Calculations on NbPt intermetallic (space group P2/m, #10) with MACE-MPA-0 (machine-learned potential) yield a K0 of 229 GPa. With r²SCAN, we obtain for SrHg2InBi intermetallic (space group C2/m, #12) (under biaxial strain of +2% in the (010) plane) a cell volume per atom of 29.9 Å³ per atom. With LDA, we obtain for Sc2Ti3N4 (space group P-3m1) a cell volume per atom of 10.7 Å³ per atom. Calculations on CaGeS2O8 (space group R-3m, #166) with r²SCAN yield a harmonic mean of the directional hole effective masses of 1.390 m_e. With LDA, we obtain for V6IrCo intermetallic (space group I4/mmm, #139) a net magnetic moment μ of 0.00 μB per atom. With LDA, we obtain for the sodium lanthanum selenide NaLa2Se3 (space group P-3m1, #164) (remark: doubtful: it includes the strain energy of another functional's geometry) a ΔHf of -1.80 eV per atom. With HSE06, we obtain for the aluminum gallium oxide AlGaO3 (space group C2/c, #15) an avg. NN distance at the Al site (6 neighbors) of 1.918 Å. With SevenNet-0+D3(BJ) (machine-learned potential), we obtain for Cu2Al2SiGeSe8 (space group C2, #5) a K0 of 44 GPa. Calculations on Ba2TiSnO6 (space group P4/mmm) (+1.5% uniaxial strain along [001]) with PBEsol yield a total energy per atom referenced to zero strain of 2.101 meV/atom and an applied uniaxial stress (σ > 0 for tension) of 3.536 GPa. Calculations on the titanium vanadium chromium nitride TiV2CrN4 (space group R3m, #160) with PBEsol yield a D_calc of 6.190 g/cc, an average nearest-neighbor distance of 2.040 Å, a lattice parameter a of 2.926 Å, a c-axis lattice parameter of 27.97 Å and an avg. NN distance at the V site (6 neighbors) of 2.050 Å. With rVV10, we obtain for C10H6N4O4 (space group Fmmm, #69) a ΔHf of -0.37 eV per atom. With MGGAC, we obtain for RhTeCl (space group C2/m, #12) a calculated energy gap of 1.26 eV. As measured, it has a band gap of 0.7 eV (295 K, transmission EELS excitation onset). With PBEsol, we obtain for Ge5Si2 (space group R3m, #160) a cell volume per atom of 21.9 Å³ per atom. Calculations on SrCd5Se6 (space group C2/m) with PET-OMat-S (machine-learned potential) yield a ΔHf of -0.73 eV per atom. Calculations on Au4Ag3 (space group Immm) with PBEsol yield a cell volume per atom of 16.8 Å³ per atom. Calculations on Ga3AlBAs5 (space group R3m, #160) with GFN1-xTB (tight binding) yield a C44 of 27.42 GPa, a νH of 0.311, a calculated Vickers hardness (empirical relation) of 4.626 GPa, a polycrystalline longitudinal sound velocity of 4.803 km/s, a transverse acoustic velocity vT in polycrystalline form of 2.515 km/s and an elastic Debye temperature θD of 302.1 K.